Computed values

Compound, Space group, measured, Theory, Remark, Result
Ra2BaI3F3, Pmmn, -, DFT (r2SCAN), without LO-TO splitting, highest Γ-point phonon frequency 240 cm^-1
CsNbF6, "R-3, #148", -, hybrid DFT (HSE06), -, theoretical Eg (direct) 7.71 eV
ferroelectric LiTaO3, R3c, band gap = 4.7 eV, PBE0, -, theoretical band-gap energy 6.19 eV
LaY, "P63/mmc, #194", -, linear response in PBEsol, -, electron-phonon coupling constant λ 0.82
Li2B2Se5, "C2/c, #15", volume = 18.25 Å³/atom (diffraction), DFT (r2SCAN), -, average volume per atom 18.6 A^3/atom
LiCdInO3, "C2/c, #15", -, DFT (r2SCAN), -, total magnetic moment per atom 0.00 μB per atom
KNa3Pb4O6, "R3, #146", -, DFT (r2SCAN), -, E_form -1.38 eV per atom
Sr3In4Pb, "Cmcm, #63", -, "r2SCAN+rVV10, from the Fermi surface", -, direction-averaged plasma frequency 1.84 eV
ScRh6P4, "P-6, #174", -, DFT (r2SCAN), -, mass per unit volume 8.48 g/cc; energy relative to the most stable decomposition products 46 meV per atom; cohesive energy 5.52 eV per atom; DOS(EF) 0.39 per eV per atom
Y3TaO7, C2221, -, DFT (r2SCAN), -, theoretical band-gap energy 4.09 eV
yuanjiangite (AuSn), -, -, DFT (PBEsol), -, logarithmically averaged phonon energy ħω_log 6.8 meV; λL (clean limit) 33 nm; clean-limit coherence length 2466 nm; product λ⟨ω²⟩ of EPC constant and mean square phonon frequency 40 meV²
Zr3Se4, "Cmmm, #65", -, DFT (r2SCAN), -, E_form -1.49 eV per atom